Computed values

[MS-B86bl] Co1 Ti2 in I4/mcm: volume = 14.8 Å³/atom; vs experiment: Co1 Ti2 (Fd-3m): volume = 12.70 Å³/atom (diffraction)
[PET-OMat-S+D3(BJ) (machine-learned potential)] Cu2 Hf1 Mg1 Te4 in I-42m: volume = 29.1 Å³/atom
[DFT-r2SCAN] Cd3S2Se in R3m: volume = 26.5 Å³/atom
[OFR2] Hg1 Se1 Si1 in P3m1: volume = 22.2 Å³/atom
[rev-vdW-DF2] Pt1 Se3 Sn1 in C2/m: volume = 26.8 Å³/atom
[DFT-PBEsol] TiPdGe in P-62m, +2.4% uniaxial strain along [0001]: volume = 15.3 Å³/atom; vs experiment: unstrained TiPdGe (P-62m): volume = 15.52 Å³/atom (293 K, diffraction)
[PET-MAD-S 1.6+D3(BJ) (machine-learned potential)] C10H10F6IN2P in C2/m: volume = 12.0 Å³/atom; vs experiment: volume = 12.51 Å³/atom (240 K, diffraction)
[DFT-r2SCAN] Si5Ge3Sn2 in Cm, -0.75% uniaxial strain along [001]: volume = 23.3 Å³/atom
[rVV10] C34H20F4O2 in P-1, at p = 1.5 GPa: volume = 9.0 Å³/atom; vs experiment: C34H20F4O2 (P-1) at ambient pressure: volume = 10.09 Å³/atom (93 K, diffraction)
[DFT-PBEsol] W2CoNiAl4 in P4/mmm: volume = 13.3 Å³/atom
[r2SCAN+rVV10] Br2 Cu1 Fe1 I2 in P1, -2% biaxial strain parallel to (010): volume = 30.6 Å³/atom
[non-SCC DFTB (tight binding)] O2 Si1 in P212121, +0.5% biaxial strain parallel to (001): volume = 13.7 Å³/atom; vs experiment: unstrained O2 Si1 (P212121): volume = 15.57 Å³/atom (diffraction)
[r2SCAN+D3(BJ)] HfZr3Se6Te2 in P3m1, at 4.5 GPa: volume = 24.1 Å³/atom
[PET-OMat-S (machine-learned potential)] IrSn in P21/c: volume = 18.1 Å³/atom; vs experiment: IrSn (P63/mmc): volume = 19.05 Å³/atom (diffraction)
[DFT-PBEsol] Ag1 Cd2 Ga1 S4 in Pmn21, -1.2% uniaxial deformation along [001]: volume = 22.8 Å³/atom; vs experiment: unstrained Ag1 Cd2 Ga1 S4 (Pmn21): volume = 23.30 Å³/atom (293 K, diffraction)
[DFT-r2SCAN] Cr1 V3 Zr2 in R-3m: volume = 16.1 Å³/atom